## Ca2B2SiO7 (P-421m)
G0W0+BSE results
index of refraction n at a wavelength of 589 nm accounting for electron-hole attraction: 1.759

## Ba3SrGe2O8 (Amm2)
HSE06+BSE results
index of refraction n at a wavelength of 589 nm accounting for electron-hole attraction: 2.143

## β-PbO (Pbcm)
HSE06+BSE results
index of refraction n at a wavelength of 589 nm accounting for electron-hole attraction: 2.826
observed: refractive index 2.61 (mineral optics)

## MgGeN2 (R-3m), uniaxial strain ∥ [1-100]: +1%
HSE06+BSE results
index of refraction n at a wavelength of 589 nm accounting for electron-hole attraction: 2.508

## Mg2GeO4 (Fd-3m), at 10 GPa
HSE06+BSE results
index of refraction n at a wavelength of 589 nm accounting for electron-hole attraction: 1.817
observed: Mg2GeO4 (spinel, Fd-3m) at ambient pressure: refractive index 1.768 (at 589 nm)

## Ga3AlNa4O8 (P1), constrained to the Cu4AlGa3O8 lattice
G0W0+BSE results
index of refraction n at a wavelength of 589 nm accounting for electron-hole attraction: 1.683

## Ge3Si3N8 (R3), +0.75% isotropic strain within the (0001) plane
G0W0+BSE results
index of refraction n at a wavelength of 589 nm accounting for electron-hole attraction: 2.258

## Ca2ZrO4 (I4/mmm)
HSE06+BSE results
index of refraction n at a wavelength of 589 nm accounting for electron-hole attraction: 2.121

## PbSn3Lu4O14 (R-3m)
HSE06+BSE results
index of refraction n at a wavelength of 589 nm accounting for electron-hole attraction: 2.105

## Rn (Im-3m), pressurized to 3 GPa
HSE06+BSE results
index of refraction n at a wavelength of 589 nm accounting for electron-hole attraction: 1.997

## ZrLiNO (Pmmn)
HSE06+BSE results
index of refraction n at a wavelength of 589 nm accounting for electron-hole attraction: 2.621

## Zr2La2O7 (C2/m), +3% biaxial (001) strain at constant perpendicular cell length
HSE06+BSE results
index of refraction n at a wavelength of 589 nm accounting for electron-hole attraction: 1.980